formula  space group  system  method  remark  result  experiment
rutile VO2  P42/mnm  spins up-down-up-down  BEEF-vdW  -  magnetic moment 0.00 Bohr magnetons per atom  -
AlGaIn5P7  R3m  +2.4% isotropic strain within the (0001) plane  r2SCAN meta-GGA  -  CBM effective mass 0.12 m_e  -
Hg3SbI3  Pm  -  PET-OMAD-S (machine-learned potential)  -  ΔEf -0.30 eV per atom  -
α-Al2SrO4  -  -1.5% isotropic strain within the (010) plane  rigid-ion Morse (force field)  -  mean atomic volume 13.0 Å³/atom  unstrained Al2SrO4 (P21): volume 13.71 Å³/atom (diffraction)
PdNi2Si2  I4/mmm  at 6 GPa  SevenNet-l3i5 (machine-learned potential)  -  mean atomic volume 12.6 Å³/atom  -
ZnSnSSe  P63mc  -0.5% biaxial strain in the (0001) plane  MS-PBEl  -  direction-averaged hole mass mh (harmonic mean) 0.633 m_e  -
Sc4S3  Cmmm  -  r2SCAN meta-GGA  -  longest Sc–X distance (X = first-shell neighbor) 2.575 Å  -
Mg5Zr4  I4/mmm  -2% biaxial strain in the (110) plane  r2SCAN meta-GGA  -  a 9.820 Å; unit-cell parameter c 4.170 Å; theoretical density 4.021 g cm⁻³; nearest-neighbor distance averaged over all atoms 3.051 Å; minimum distance from Zr to its nearest neighbors 3.029 Å; longest Zr–X distance (X = first-shell neighbor) 3.331 Å  -
Al3Pt4Ti  P4/mmm  -  PET-OMat-S (machine-learned potential)  -  ΔEf -0.94 eV per atom  -
phi-In2Ag  I4/mcm  +1.5% strain along [110], no Poisson relaxation  DFT (PBEsol)  -  computed energy gap 0.00 eV  unstrained In2Ag (C16, I4/mcm): band gap 0 eV (a metal, no gap)
Al6N5As  R3  +1% isotropic strain within the (0001) plane  HSE06 hybrid DFT  -  lattice strain perpendicular to the (0001) planes -0.558 %  -
AlScLa2O6  P-6m2  -  HSEsol  -  computed lowest direct band-gap energy E_dir 2.891 eV  -
ordered Ca2PBr0.5I0.5  R-3m  -  r2SCAN meta-GGA  -  direction-averaged hole mass mh (harmonic mean) 0.762 m_e; GH 23.84 GPa; Young's modulus (Voigt–Reuss–Hill average) 58.93 GPa; single-crystal elastic constant C11 79.40 GPa; single-crystal elastic constant C12 21.91 GPa  -
Zn4Pt5Mn  P4/mmm  -  MACE-MPA-0 (machine-learned potential)  without LO-TO splitting  top zone-centre optical mode 233 cm-1  -
H2V2O5  C2/m  -1.2% isotropic strain within the (001) plane  PET-OMat-S (machine-learned potential)  -  strain energy 2.553 meV/atom; average in-plane normal stress (+ tensile, − compressive) -3.454 GPa  -
C18H4Cl4N4S4  P-1  -  rVV10  -  direction-averaged hole mass mh (harmonic mean) 1.173 m_e  -
orthorhombic perovskite GaNdO3  -  +2% isotropic strain within the (001) plane  LAK  -  magnetic moment 0.60 Bohr magnetons per atom  -
In2Al3AsBi4  R3m  -  PET-MAD-S 1.6 (machine-learned potential)  -  lowest zone-center optical phonon frequency (negative if imaginary) 24.82 cm-1  -
C4H6N2S2Pb  Pmmn  -  HISS  -  computed energy gap 4.54 eV  -
Co7Al  Fm-3m  +1.5% biaxial strain in the (001) plane  DFT (PBEsol)  -  strain energy 3.021 meV/atom; average in-plane normal stress (+ tensile, − compressive) 2.755 GPa  -
RhPd3La4  Cm  Cc configuration  r2SCAN meta-GGA  -  theoretical density 8.078 g cm⁻³; nearest-neighbor distance averaged over all atoms 2.984 Å; a 11.84 Å; unit-cell edge length b 9.068 Å; unit-cell parameter c 3.973 Å; conventional unit cell angle β 109.6 degrees  -
Sn3Ta2S6Se4  P3m1  1 GPa  r2SCAN+rVV10  -  (V − V0)/V0 -2.830 %  -
GaCdSbS  R3m  -  r2SCAN meta-GGA  -  ΔEf -0.50 eV per atom  -
Al4GaNP4  Imm2  +2% uniaxial strain along [001], other dimensions held  r2SCAN meta-GGA  -  CBM effective mass 0.23 m_e  -